DFT results

| crystal | symmetry | case | expt. | method | remark | result |
|---|---|---|---|---|---|---|
| wurtzite AlSb | - | ε_biax = +1% in the (10-10) plane | - | GGA-PBE | - | lowest optical phonon at the zone centre (negative if imaginary) 48.73 cm⁻¹ |
| CuGaSeTe | - | isolated sheet | - | GGA-PBE | - | density of states within about 0.2 eV of the Fermi level 0.582 states/eV per atom |
| B1 CdTe | - | - | CdTe (F-43m): highest zone-centre phonon 141 cm⁻¹ (Raman scattering) | DFT-LDA | without LO-TO splitting | top optical phonon 91 cm⁻¹ |
| orthorhombic CrNbO4 | No. 65 | same cell size and shape as TiNbO4 | - | LAK | - | net moment 0.5 μB per atom |
| beta-Si3N4 | P63/m | +4.5% uniaxial strain along [11-20] | unstrained Si3N4 (amorphous): band gap 5.0 eV (stoichiometric) | r2SCAN meta-GGA | - | calculated band gap 4.6 eV |
| monoclinic ordered ZrNiGe1.5Si0.5 | No. 6 | sheared by +5.4% between the [100] and [010] axes | - | DFT-LDA | - | mean distance to the nearest neighbour 2.436 Å; shortest distance from Si to its first shell of neighbours 2.288 Å; longest distance from Si to its first shell of neighbours 2.799 Å |
| hexagonal NbCo2 | No. 194 | - | - | WC | - | net moment 0.1 μB per atom |
| tetragonal BaSr2Ti3O9 | No. 123 | - | - | PET-OMat-S (machine-learned potential) | - | volume 13 Å³ per atom |